{"formula": "orthorhombic ordered Hf0.5Zr0.5MoSi", "sg": "Pmn21", "xc": "DFT-PBEsol", "bulk modulus B [GPa]": 196}
{"formula": "AlB2-type VB2", "sg": "P6/mmm", "expt.": "bulk modulus = 262 GPa (high-pressure X-ray diffraction)", "xc": "PET-OMat-S (machine-learned potential)", "bulk modulus B [GPa]": 275}
{"formula": "tetragonal Ba2Sr2Zn", "sg": "I4/mmm", "xc": "PET-MAD-S 1.6 (machine-learned potential)", "bulk modulus B [GPa]": 15}
{"formula": "trigonal CoCu3Al6", "sg": "P3m1", "xc": "PET-OMat-S (machine-learned potential)", "bulk modulus B [GPa]": 112}